Computed values

| Crystal | Space group | Case | Functional | Remark | Result | expt. |
|---|---|---|---|---|---|---|
| Pb3TeSe8 | R-3m, no. 166 | - | rVV10 | - | density of states within about 0.4 eV of the Fermi level 0.724 states/eV per atom | - |
| WVC2 | P31m, no. 157 | - | DFT (r2SCAN) | - | calculated band gap 0.00 eV | - |
| SrAg5 | F-43m, no. 216 | at 2 GPa | WC | doubtful | density of states within about 0.2 eV of the Fermi level 0.490 states/eV per atom | - |
| BiSb3S4Te2 | Cm | - | rVV10 | - | volume 28.3 Å³/atom | - |
| rutile SnO2 | P42/mnm, no. 136 | +2.4% strain applied along the [100] axis | PET-OMat-S+D3(BJ) (machine-learned potential) | - | volume 12.5 Å³/atom | unstrained SnO2 (P42/mnm): volume 11.92 Å³/atom (diffraction) |
| LaPtGe3 | I4mm | +1.5% uniaxial strain along [001] | hybrid DFT (HSE06) | - | lowest optical phonon at the zone centre (negative if imaginary) 78.17 cm⁻¹ | - |
| Cu2CdGeS2Se2 | Fmm2 | -1.2% biaxial strain in the (001) plane | PET-OMAD-S (machine-learned potential) | - | energy relative to the unstrained cell 1.404 meV/atom; mean in-plane stress, positive in tension -0.910 GPa | - |
| ordered Hf2In0.5Ga0.5 | C2/m, no. 12 | at the lattice parameters of Ti4InGa | DFT (r2SCAN) | doubtful: it relaxed to a cell whose proportions differ from the given one's by over 8% | density of states within about 0.2 eV of the Fermi level 0.549 states/eV per atom | - |